formula  space group  case  functional  remark  formation enthalpy [eV atom⁻¹]  measured
HfMoCN  No. 156  -  PET-OMAD-S (machine-learned potential)  -  -0.73  -
SrGdFe4O7  No. 4  -  PBE+U  -  -2.23  -
titanium monosilicide (TiSi)  No. 225  -  MACE-MPA-0 (machine-learned potential)  -  -0.44  TiSi (Pnma): formation enthalpy = -0.741 eV/atom (mass spectrometry)
Al3P2As  No. 156  -  PET-OMAD-S (machine-learned potential)  -  -0.52  -
Cd4SnSe4Te  No. 160  -  PET-OMat-S (machine-learned potential)  -  -0.43  -
NbTaSi2  No. 123  -  PBE  -  -0.14  -
NbMoCo6  No. 123  -  PET-OMat-S (machine-learned potential)  -  -0.09  -
InGa3O6  No. 148  -  PBE  -  -1.70  -
WNbCrN3  No. 44  -  SevenNet-0 (machine-learned potential)  -  -0.47  -
lutetium orthophosphate (LuPO4)  No. 14  -  MACE-MPA-0 (machine-learned potential)  -  -3.16  LuPO4 (I41/amd): formation enthalpy = -1956 kJ/mol, or -3.378 eV/atom (powder, 298.15 K, oxide-melt solution calorimetry)
Ni8CN  No. 123  ferromagnetic  PBE  -  0.13  -
ZrSi3C2Ge2  No. 6  -  PET-OMat-S (machine-learned potential)  -  -0.03  -
Co2RhNiP2  No. 189  -  r2SCAN  doubtful: it includes the strain energy of another functional's geometry  -0.41  -
MnSnS3  R3m  -  rev-vdW-DF2  -  -0.55  -
La2Y2Lu2O9  No. 156  -  r2SCAN  -  -3.72  -
PbAl2HfO6  No. 123  -  r2SCAN  -  -2.79  -
Ti2Ru4IrAl3  No. 99  -  PBE  doubtful: it includes the strain energy of another functional's geometry  -0.78  -
β-Fe2PO5  No. 141  -  SCAN  doubtful: it includes the strain energy of another functional's geometry  -2.08  -
HfTiN2  No. 123  -  PBE  -  -1.72  -
cobalt monosilicide (CoSi)  No. 194  -  PBEsol  -  0.05  CoSi (P213): formation enthalpy = -100 kJ/mol, or -0.52 eV/atom (298 K)
CaCdO2  P4/mmm  -  SCAN  doubtful: it includes the strain energy of another functional's geometry  -2.29  -
Co2Ag3Ru  P2/m  -  LDA  -  0.49  -
Mg2CdZnO4  P4mm  -  RPBE  -  -1.83  -
LaGaAl2Sb4  No. 8  -  PBEsol  doubtful: it includes the strain energy of another functional's geometry  -0.21  -
TaCuBr2F  No. 47  -  PBEsol  -  -0.62  -
ZrTaTi6Si8  Pmm2  -  r2SCAN  -  -0.48  -
InB2P3  No. 187  -  optB86b-vdW  doubtful: it includes the strain energy of another functional's geometry  0.23  -
LaYAl2O6  No. 121  -  revPBE  doubtful: it includes the strain energy of another functional's geometry  -3.07  -
GeTiO4  No. 4  -  r2SCAN  doubtful: it includes the strain energy of another functional's geometry  -2.45  -
FeNi  Pm-3m  -  PBE  -  0.08  -
PtCu3  No. 123  -  PBEsol  -  -0.07  PtCu3 (Pm-3m): formation enthalpy = -43.19 kJ/mol, or -0.1119 eV/atom (powder, direct synthesis calorimetry)
magnesium indate (MgIn2O4)  No. 139  -  PBE  -  -1.46  -